Computed values

r2SCAN+D3(BJ) run on C7H6N2 (P21), at p = 1 GPa finished: volume = 8.7 Å³/atom [experimental value: C7H6N2 (P21) at ambient pressure: volume 9.55 Å³/atom (110 K, diffraction)]
PBEsol run on Ga4AlAsN6 (R3) finished: lowest optical phonon at the zone centre (negative if imaginary) = 136.6 cm⁻¹, mean electronic relative permittivity = 7.261, long-wavelength refractive index (mean over directions) = 2.695
PBEsol run on CoVO4 (Cmmm), under biaxial strain of +2% in the (100) plane finished: density of states within about 0.2 eV of the Fermi level = 0.546 states/eV per atom, energy relative to the unstrained cell = 13.03 meV/atom, mean in-plane stress, positive in tension = 11.40 GPa
PBEsol run on Y4SiO8 (C2/m) finished: computed band gap = 3.45 eV
r2SCAN run on Hg2SnSiAs4 (Fmm2) (remark: doubtful: it includes the strain energy of another functional's geometry) finished: energy relative to the I-4 order = 42.57 meV/atom
PBEsol run on MnPtCu2 (P4/mmm), at p = 10 GPa finished: magnetic moment = 1.12 μB/atom
AM05 run on CoNi3Al2 (Pmmm), spiral order, spins rotating in 120° steps finished: magnetic moment = 0.00 μB/atom
PBEsol run on GaBP2 (P-4m2) finished: shear modulus (Hill average) = 83.68 GPa, Young's modulus (Hill average) = 203.1 GPa, elastic constant C11 = 236.1 GPa, elastic constant C12 = 35.17 GPa, elastic constant C13 = 73.39 GPa
r2SCAN+rVV10 run on Sn3NbS3Se5 (P3m1) finished: density of states within about 0.4 eV of the Fermi level = 0.203 states/eV per atom
r2SCAN run on Na4Si3Ge (Pmm2), -0.5% biaxial strain in the (010) plane finished: volume = 23.7 Å³/atom
PBEsol run on Al5Sb3Te3 (Pmm2), +1.5% biaxial strain in (001), no Poisson relaxation finished: energy relative to the unstrained cell = 3.722 meV/atom, mean in-plane stress, positive in tension = 1.269 GPa
rSCAN run on AcFeO6Br (P312) finished: magnetic moment = 0.22 μB/atom